Calculated properties

Crystal	Space group	Case	Functional	Remark	Result	experiment
Cr2Pt4NiPd	I4/mmm	-	PBEsol	-	B0 241 GPa	-
YInCu	I4mm	-	PBEsol	-	DOS within ~0.2 eV of EF 0.701 states/eV per atom; average electron speed at the Fermi level 4.537 10⁵ m/s; Hill shear modulus 36.57 GPa; isotropic Young's modulus in the Voigt–Reuss–Hill (VRH) scheme 94.25 GPa; stiffness matrix element C11 100.6 GPa; stiffness matrix element C12 54.61 GPa	-
Pb4Cd2S3Se3	C2/m	+0.75% uniaxial strain along [010]	r2SCAN	without LO-TO splitting	maximum zone-center phonon frequency (no LO-TO splitting) 210 cm⁻¹	-
Zr2AgAs4	P-4m2	-	PET-OMat-S (machine-learned potential)	without LO-TO splitting	maximum zone-center phonon frequency (no LO-TO splitting) 224 cm⁻¹	-
LiAgZnSiSe3Te	P1	-	GW (G0W0 from HSE06)	-	computed lowest direct band-gap energy E_dir 2.333 eV	-
Ba4HfGe3O12	P4/mmm	-	r2SCAN	-	conduction-band effective mass 0.33 m_0	-
B5N4P	Imm2	-	r2SCAN	-	computed Eg 0.73 eV	-
V2GaC	P63/mmc	+2.4% uniaxial strain along [11-20]	r²SCAN+SOC	-	computed Eg 0.00 eV	-
Sn2S3	R-3m	-	r²SCAN+rVV10	-	lowest Γ-point phonon frequency excluding acoustic modes (imaginary reported as negative) 45.55 cm⁻¹	-
CaCuO2	P4/mmm	-	WC	-	DOS within ~0.2 eV of EF 0.177 states/eV per atom; average electron speed at the Fermi level 6.669 10⁵ m/s	-
Cd3Zn2Se2Te3	R3m	-	r2SCAN	-	conduction-band effective mass 0.10 m_0	-
MgCu2S2	P-3m1	-	PBEsol+D3	-	formation energy per atom -0.71 eV atom⁻¹	-
Na2InGaTe4	I-4	8 GPa	r2SCAN	-	lowest Γ-point phonon frequency excluding acoustic modes (imaginary reported as negative) 38.96 cm⁻¹	-
In3Ga5P2As6	R3m	-	mBEEF	doubtful: it includes the strain energy of another functional's geometry	formation energy per atom -0.34 eV atom⁻¹	-
Cd4SSe2Te	P-4m2	4 GPa	PBEsol	-	mean atomic volume 26.6 Å³ per atom	-
Ca5VO6	C2/m	-1% strain applied along the [010] axis	MVS	not the ground state	largest atomic spin magnetic moment 2.596 Bohr magnetons	-
K3In2Br5	I4/mmm	-	PET-OMat-S (machine-learned potential)	-	mean atomic volume 37.6 Å³ per atom	-
zinc-blende GaP	F-43m	-	r2SCAN	-	mean atomic volume 20.2 Å³ per atom	volume = 20.24 Å³/atom (diffraction)
CaAg2GeS4	I222	+0.75% uniaxial strain along [100]	DD-RSH-CAM	-	computed lowest direct band-gap energy E_dir 2.301 eV	-
MgZnO2	Cmmm	+1% biaxial strain in the (001) plane	revPBE0	-	computed Eg 4.54 eV	Mg0.5Zn0.5O (alloy): band gap = 4.5 eV (film, metastable solid solution)
MnAg2AuS4	I-42m	-0.5% biaxial strain in the (001) plane	r2SCAN	-	strain perpendicular to the (001) plane 0.900 %	-
BaSrY4O8	F-43m	-	PBEsol	-	computed Eg 3.53 eV	-
Bi2SiO5	Cmc21	[001], [010] shear strain component = +1.2%	PBEsol	-	energy relative to the unstrained structure 0.319 meV/atom; shear component of the stress tensor 0.616 GPa	-
Zn2HgGe3As6	C2	-	LDA	-	DOS within ~0.4 eV of EF 0.161 states/eV per atom	-
SrRhZn	P-6m2	-	r2SCAN	-	ρph(300 K) in the ab plane 6.229 micro-ohm cm; phonon-limited electrical resistivity ρc at 300 K 24.81 micro-ohm cm; electron-phonon coupling constant λ 0.160; electron mean free path at 300 K 20.81 nm	-
CaMgS2O8	P-3m1	-	PBEsol	-	lowest Γ-point phonon frequency excluding acoustic modes (imaginary reported as negative) -71.46 cm⁻¹; mean electronic dielectric constant ε∞ 2.608; static refractive index n(0) averaged over directions 1.615; birefringence n∥ − n⊥ relative to the optic axis -0.045	-
orthorhombic Ti3Sn	-	-	HSE06	without LO-TO splitting	maximum zone-center phonon frequency (no LO-TO splitting) 296 cm⁻¹	-
Li3PSSe3	Cm	-	r2SCAN	-	density 3.012 g/cm³; average nearest-neighbor distance ⟨dNN⟩ 2.266 Å; a-axis lattice constant 8.246 Å; lattice parameter b 8.268 Å; lattice constant c 6.582 Å; interaxial angle β in the conventional cell 128.0 degrees	-
CrFeF6	R-3	-	PBEsol	not the ground state	mean atomic volume 12.7 Å³ per atom	-
HfZrSnS6	Cm	(001) in-plane biaxial strain of +1%	PET-MAD-S 1.6+D3(BJ) (machine-learned potential)	-	mean atomic volume 23.0 Å³ per atom	-
zinc-blende GaN	-	-1.5% strain applied along the [111] axis	PBEsol	-	mean atomic volume 11.3 Å³ per atom	unstrained GaN (P63mc): volume = 11.52 Å³/atom (diffraction)
WVS3Te	P3m1	-	PBEsol+DMFT	-	computed Eg 0.00 eV	-